| crystal | symmetry | system | theory | atomic volume [Å³/atom] | expt. |
|---|---|---|---|---|---|
| Cu3Au-type Pd₃Sn | - | +1% biaxial strain parallel to (110) | DFT-PBEsol | 16 | unstrained Pd3Sn (Pm-3m): volume 15.61 Å³/atom (diffraction) |
| delafossite PdCoO₂ | R3̄m | +0.8% biaxial strain parallel to (101̄0) | HSEsol+SOC | 10 | - |
| ZrPb | Cmcm | - | DFT (r2SCAN) | 25 | - |
| P₂O₂Se | I4/mmm | - | MS2 | 12 | - |
| Sb₂S₂Se | R3̄m | - | r2SCAN+D3(BJ) | 25 | - |
| LiAgGa₂S₄ | I4̄2m | +1.2% biaxial strain parallel to (001) | DFT (LDA) | 20 | - |
| In₄P₃Te | Pm3̄m | - | TM | 22 | - |
| GeSb2Te4 | R3m | -2% biaxial strain in the (0001) plane | r2SCAN+rVV10 | 31 | - |